{"compound": "Ti8MoSi3C3", "space_group": "Cmcm", "system": "far pair", "method": "LDA", "near-Fermi-level density of states (DOS, window half-width ≈ 0.4 eV) [states/eV per atom]": 0.576}
{"compound": "Li2MgO4Ti (100) surface", "space_group": "I-4m2", "system": "6.0 Å film", "method": "HSEsol", "ionization potential [eV]": 6.6}
{"compound": "YNbSi", "space_group": "P4/nmm", "system": "(100) surface, 13.9 Å film", "method": "PBEsol", "near-Fermi-level density of states (DOS, window half-width ≈ 0.2 eV) [states/eV per atom]": 1.058}
{"compound": "1T-Se2Sn", "system": "Cu incorporated on the Sn sublattice, 1 in 9", "method": "r2SCAN+rVV10", "unit-cell edge length a [Å]": 3.794, "c lattice constant [Å]": 6.205, "average of the 6 shortest interatomic distances from the doping site [Å]": 2.547, "relative change in volume per atom [%]": -1.863}
{"compound": "BIr (11-20) surface", "space_group": "P-6m2", "system": "4.5 Å film", "method": "optB86b-vdW", "remark": "doubtful: it includes the strain energy of another functional's geometry", "surface energy per unit area [J/m²]": 2.7}
{"compound": "Cl6Cs2MnTl", "system": "(110) surface slab, about 8 Å thick (on the ordered crystal's own axes)", "method": "HSEsol", "magnetic moment [μB per atom]": 0.4}
{"compound": "Ga4InTe7", "space_group": "Pmn2_1", "system": "Cd incorporated on the Ga sublattice (site 2 of 2), 1 in 8", "method": "r2SCAN+rVV10", "ΔE_sub [eV]": 0.1}
{"compound": "AgGaSe2", "space_group": "Pna2_1", "method": "PBEsol", "atomic volume [Å³ per atom]": 24, "experiment": "AgGaSe2 (I-42d): volume = 24.26 Å³/atom (diffraction)"}